{"formula": "Si", "xc": "PBE", "calculated electronic band gap [eV]": 0.64, "experiment": "band gap 1.12 eV (adamantine, 300 K)"}
{"formula": "L12 AlCu3", "xc": "PET-OMAD-S (machine-learned potential)", "Hill-averaged shear modulus G_H [GPa]": 51.25, "VRH-averaged elastic modulus E [GPa]": 136.7, "highest phonon frequency at q = 0 for the cell used in the calculation [cm^-1]": 288.7, "mixing enthalpy (reference states: Cu and Al, both in space group Fm-3m) [meV per atom]": -188.8, "Poisson's ratio from the Hill-averaged bulk and shear moduli": 0.333, "polycrystalline P-wave velocity [km s⁻¹]": 5.207, "experiment": "AlCu3 (bcc, Im-3m): Young's modulus 81.4 GPa (polycrystal, 873 K)"}
{"formula": "CaGa", "sg": "Cmcm", "xc": "PET-OMAD-S (machine-learned potential)", "remark": "without LO-TO splitting", "ω_max(Γ) [cm^-1]": 210}
{"formula": "RuMo3N4", "sg": "P-6m2", "xc": "r2SCAN", "E_f [eV/atom]": -0.14}
{"formula": "ScMg", "sg": "Pm-3m", "case": "keeping the ScAg lattice", "xc": "LDA", "incompressibility [GPa]": 91}
{"formula": "TaMo2CN2", "sg": "P-6m2", "xc": "rVV10", "E_f [eV/atom]": -0.59}
{"formula": "ZrPd2Si2", "sg": "I4/mmm", "xc": "LDA", "volume per atom [Å³/atom]": 15.2}
{"formula": "InAl2As2Sb", "sg": "I-4m2", "xc": "PBEsol", "effective mass of electrons [mₑ]": 0.07}
{"formula": "cubic Rb2Se", "xc": "HSE06@PBE", "calculated electronic band gap [eV]": 2.65}
{"formula": "rock-salt SnTe", "sg": "Fm-3m", "xc": "PET-OMAD-S (machine-learned potential)", "remark": "without LO-TO splitting", "ω_max(Γ) [cm^-1]": 32, "experiment": "zone-centre TO phonon 3.2 meV (rock salt, 4 K)"}
{"formula": "GaB3P4", "sg": "P-43m", "xc": "PET-OMat-S (machine-learned potential)", "Hill-averaged shear modulus G_H [GPa]": 97.42, "VRH-averaged elastic modulus E [GPa]": 233.1, "highest phonon frequency at q = 0 for the cell used in the calculation [cm^-1]": 696.5, "mixing energy relative to BP and GaP in the F-43m structure [meV per atom]": 216.3, "Poisson's ratio from the Hill-averaged bulk and shear moduli": 0.196, "estimated Vickers hardness (empirical correlation) [GPa]": 14.71}
{"formula": "AlB2-type MgB2", "sg": "P6/mmm", "case": "uniaxially strained by -1.6% along [0001]", "xc": "CHGNet 0.3.0 (machine-learned potential)", "volume per atom [Å³/atom]": 9.5, "experiment": "unstrained MgB2 (P6/mmm): volume 9.68 Å³/atom (diffraction)"}
{"formula": "CaC2-type BaO2", "case": "under an applied pressure of 5 GPa", "xc": "LDA", "effective mass of electrons [mₑ]": 0.52}
{"formula": "zincblende BeTe", "case": "+1.5% (001) biaxial strain", "xc": "PET-OMAD-S (machine-learned potential)", "volume per atom [Å³/atom]": 22.5}
{"formula": "W3Mo", "sg": "P42/mmc", "xc": "PBEsol", "lattice constant a [Å]": 5.040, "lattice constant c [Å]": 4.995, "crystallographic density D_x [g/cm^3]": 16.95, "average nearest-neighbor distance [Å]": 2.583}
{"formula": "ScAl3", "sg": "Pm-3m", "case": "keeping the RhAl3 lattice", "xc": "PBEsol", "electron-phonon resistivity at 300 K [micro-ohm cm]": 3.5}
{"formula": "BaMg2Sb2", "sg": "P-3m1", "case": "-0.8% biaxial strain in the (0001) plane", "xc": "PBE+D3", "strain energy [meV per atom]": 1.089, "mean in-plane stress σ_∥ (positive = tensile) [GPa]": -0.684}
{"formula": "hexagonal close-packed Mg", "case": "+4.5% (10-10) biaxial strain", "xc": "PBE", "remark": "without LO-TO splitting", "ω_max(Γ) [cm^-1]": 213, "experiment": "unstrained Mg (hcp, P63/mmc): highest zone-centre phonon 7.23 THz (290 K, Γ3+ mode, from force-constant fit to measured phonon data)"}
{"formula": "TiSi", "sg": "Fm-3m", "xc": "PBEsol", "volume per atom [Å³/atom]": 16.0}
{"formula": "Heusler YAu2In", "sg": "Fm-3m", "xc": "PBEsol", "volume per atom [Å³/atom]": 20.4, "experiment": "volume 20.58 Å³/atom (diffraction)"}
{"formula": "Li2ZrN2", "sg": "P-3m1", "case": "uniaxially strained by +2% along [11-20]", "xc": "HSE06@PBE", "calculated electronic band gap [eV]": 2.93}
{"formula": "HfZrCN", "sg": "P3m1", "xc": "r2SCAN", "minimum optical phonon frequency ω_min at the Γ point (imaginary modes negative) [cm^-1]": 159.2, "phonon contribution to the basal-plane electrical resistivity at 300 K [micro-ohm cm]": 38.40, "c-axis electron-phonon resistivity at 300 K [micro-ohm cm]": 19.97, "λ_ep": 0.553, "300 K electron mean free path [nm]": 5.484}
{"formula": "layered LiRhO2", "xc": "MS2", "volume per atom [Å³/atom]": 9.5}
{"formula": "TiSi2C3", "sg": "P3m1", "xc": "PBEsol", "calculated smallest valence-to-conduction band gap at the same k-point [eV]": 1.238}